Simulation summary

Q: What does HSE06+D3 give for monoclinic TeAsI (C2, no. 5)?
A: The average volume per atom is 33 Å3/atom.

Task: estimate the DFT-PBEsol result for monoclinic AgGa2S3I (Cm, no. 8).
Answer: average volume per atom 24 Å3/atom

Task: estimate the MS-PBEl result for Sc4As2PSe (P4/mmm).
Answer: average volume per atom 20 Å3/atom

Task: estimate the DFT (LDA) result for Ti4AlC2Te (P-6m2).
Answer: average volume per atom 14 Å3/atom

Task: estimate the PET-OMat-S (machine-learned potential) result for tetragonal CoCuO4 (I41md, no. 109).
Answer: average volume per atom 9 Å3/atom

Q: What does rev-vdW-DF2 give for montroydite (HgO) (Pnma) (-0.8% uniaxial strain along [010])?
A: The average volume per atom is 17 Å3/atom.
In the lab, unstrained HgO (Pnma) shows a volume of 16.07 Å³/atom (diffraction).

Task: estimate the DFT-r2SCAN result for orthorhombic Ti2Pd2GaSb (Ama2, no. 40).
Answer: average volume per atom 19 Å3/atom

Task: estimate the PET-OMat-S (machine-learned potential) result for orthorhombic Ta2Ir5Mn (Amm2, no. 38).
Answer: average volume per atom 15 Å3/atom